Eu1 N1 O4 in Aem2, orthorhombic by r²SCAN+rVV10 (remark: the magnetic order is undecided) => largest atomic moment 5.96 μB, magnetisation 0.94 T, lead of parallel spins over the best other order 0.0 meV per magnetic atom
Hg2CdSeS2 in Cm, (100) surface by DFT (r2SCAN) => surface energy 0.23 J/m²
MgNi4Zn8 in I4/mmm by DFT (r2SCAN) => density 7.46 g/cm³, energy above competing phases 15 meV/atom, cohesive energy 2.67 eV/atom, states at Fermi level 0.38 per eV per atom
Fe3 O7 Yb2 in P6₃/mmc, hexagonal by DFT (r2SCAN) => largest atomic moment 3.71 μB, magnetisation 0.00 T, size of the spin polarisation at Fermi level 0.00 %, lead of parallel spins over the best other order -62 meV per magnetic atom
Hg3 Th1(0001) surface in P6₃/mmc, hexagonal by DFT (r2SCAN) (remark: on (0001), with the saddle 0.15 eV below the gas) => barrier to splitting gaseous NH3 in r2SCAN 0.00 eV
As1 O1 Pr1(001) surface in Imm2, orthorhombic by DFT (r2SCAN) => surface energy 0.78 J/m²
BaCu2GeS4 in P3121, (10-14) surface by DFT (r2SCAN) => adsorption energy of whole CH4 in r2SCAN -0.20 eV
Mg2 N1 Sn1 in P6₃/mmc, hexagonal by DFT (r2SCAN) => magnetic moment 0.00 μB per atom
In8 Mn1 O32 V7 in Fmm2, orthorhombic by DFT (r2SCAN) => volume 13.5 Å³ per atom
Cu3 Sb1 Se4 in Pmn2₁, orthorhombic by DFT (r2SCAN) => volume 22.6 Å³ per atom; vs expt.: Cu3 Sb1 Se4 (I-42m): volume = 22.59 Å³/atom (diffraction)
scheelite LiYF₄ by hybrid DFT (HSE06) => magnetic moment 0.00 μB per atom
HfGeO4 in I41/a by hybrid DFT (HSE06) => electronic permittivity 4.11, lowest optical vibration at Γ 145 cm⁻¹, highest vibration at Γ, with the longitudinal shift 841 cm⁻¹